First-principles data

monoclinic Sr3P14 [No. 14] by HSE => calculated least direct gap 2.49 eV
Cu2GaCrO4 [P-3m1] by HSE => calculated least direct gap 2.98 eV [observed: Cu2GaCrO4 (alloy, 3-layer polytype, R-3m): smallest direct gap = 3.13 eV (film, 300 K, transmittance)]
tetragonal MgZnGe [No. 129] by r2SCAN+rVV10 => density 5.06 g/cm³, cohesive energy 2.64 eV/atom, states at Fermi level 0.224 per eV per atom
CeMgRh2 [Fm-3m] by a learned potential, quasi-harmonic to first order, on a structure that the potential relaxed and DFT didn't => mean linear thermal expansion at 300 K by a learned potential 11.9 10⁻⁶/K, mean linear thermal expansion from 300 to 1000 K by a learned potential 12.3 10⁻⁶/K, mean Grüneisen parameter at 300 K by a learned potential 1.88, thermal pressure coefficient at 300 K by a learned potential 4.15 MPa/K, thermal expansion along a at 300 K by a learned potential 11.9 10⁻⁶/K, thermal expansion along b at 300 K by a learned potential 11.9 10⁻⁶/K
rhombohedral NaRa2Pt2 [No. 166] by r²SCAN => net moment 0.1 μB per atom
orthorhombic K2AuAs [No. 63] by r2SCAN+rVV10 => density 5.08 g/cm³, energy above competing phases -58 meV/atom, cohesive energy 2.78 eV/atom
tetragonal Mg2PtH2 [No. 139] by r²SCAN => volume 12 Å³ per atom
orthorhombic LiMgCl3 [No. 44] by r2SCAN+rVV10 => net moment 0.0 μB per atom
hexagonal ScNbBe2C2 [No. 187] by r²SCAN => density 5.16 g/cm³, cohesive energy 6.07 eV/atom, states at Fermi level 0.115 per eV per atom
monoclinic KTlTe3 [No. 9] by HSE => calculated band gap 1.5 eV
Ca5Au2Te2 [R-3m] by r2SCAN+rVV10 => largest atomic moment 0.05 μB, magnetisation 0.03 T, size of the spin polarisation at Fermi level 61 %, lead of parallel spins over the best other order 7 meV per magnetic atom
orthorhombic RbP [No. 19] by r2SCAN+rVV10 => calculated band gap 1.3 eV